Computed values

According to r²SCAN, Zn3CuC2 (P3m1) has an enthalpy of formation of 0.06 eV per atom.
In experiments on Al3Zr5 (I4/mcm), the formation enthalpy is -384 kJ/mol (Knudsen effusion). At the r²SCAN level, Al3Zr5 (P-3m1) shows an enthalpy of formation of -0.40 eV per atom.
At the r²SCAN level, LaBaTlSi3O9 (P-1) shows an enthalpy of formation of -3.05 eV per atom.
According to r2SCAN+rVV10, NaAl3N6 (Pmn21) has an enthalpy of formation of -0.94 eV per atom.
As measured, GeSe (Pnma) has a formation enthalpy of -50.3 kJ/mol (298.15 K). At the r2SCAN+rVV10 level, GeSe (P213) shows an enthalpy of formation of -0.18 eV per atom.
According to r²SCAN, Os2CoBa4O12 (R-3m) has an enthalpy of formation of -2.12 eV per atom.
According to r²SCAN, MgSc2TiN4 (P4/mmm) has an enthalpy of formation of -1.78 eV per atom.
According to r²SCAN, Al3Hf3C5 (R3m) has an enthalpy of formation of -0.68 eV per atom.
According to r²SCAN, LuCa2S3 (P-3m1) has an enthalpy of formation of -2.32 eV per atom.
According to r²SCAN, Zn2Pt2SnO8 (P43212) has an enthalpy of formation of -1.18 eV per atom.
When HfB2 (P6/mmm) is measured, the formation enthalpy is -335.98 kJ/mol (AlB2 type, 298 K). According to r²SCAN, AlB2-type HfB2 (P6/mmm) has an enthalpy of formation of -1.09 eV per atom.
According to r²SCAN, In3AgCu2Mg8 (Cmmm) has an enthalpy of formation of -0.02 eV per atom.